monoclinic lithium zirconium oxide in #15 by DFT (PBEsol) → V/N 10.0 A^3/atom
tetragonal Cr2Tl in #139, +0.5% [001] uniaxial strain by DFT (PBE) → V/N 15.3 A^3/atom
orthorhombic Pb3SnTi2O9 in #65 by MACE-MPA-0 (machine-learned potential) → V/N 13.0 A^3/atom
zincblende gallium bismide, -1.6% [001] uniaxial strain by DFT (r2SCAN) → V/N 31.9 A^3/atom
cubic Ba2NiSeO6 in #225 by PBE+U → V/N 12.9 A^3/atom
Ga4Te2SeS in P3m1, -0.8% uniaxial strain along [11-20] by PBE+D3(BJ) → V/N 26.4 A^3/atom
Ge in Ia-3 by DFT (r2SCAN) → V/N 21.1 A^3/atom; vs lab value: Ge (Fd-3m): volume = 22.64 Å³/atom (298 K, diffraction)
tetragonal Pb2InAsO6 in #123 by DFT-LDA → V/N 12.6 A^3/atom
monoclinic PdCu5Sn2 in #6, +1% [100] uniaxial strain by DFT (r2SCAN) → V/N 14.5 A^3/atom
monoclinic ordered GaSb0.75As0.25 in #8 by DFT-LDA → V/N 26.4 A^3/atom
PbCdSSe in R3m, -1% uniaxial strain along [0001] by DFT (PBEsol) → V/N 23.8 A^3/atom
orthorhombic tridymite (silicon(IV) oxide) in #20 by BKS (force field) → V/N 14.8 A^3/atom; vs lab value: volume = 15.08 Å³/atom (diffraction)
monoclinic SnSi2O6 in #5 by DFT (PBE) → V/N 14.5 A^3/atom
tetragonal Na2TaBiO6 in #123, +2% [100] uniaxial strain by MACE-MPA-0 (machine-learned potential) → V/N 13.9 A^3/atom
klockmannite cupric selenide by PET-OMat-S (machine-learned potential) → V/N 20.4 A^3/atom; vs lab value: volume = 19.31 Å³/atom (diffraction)
monoclinic CrMnSi2 in #4, +2% [010] uniaxial strain by SevenNet-l3i5 (machine-learned potential) → V/N 11.9 A^3/atom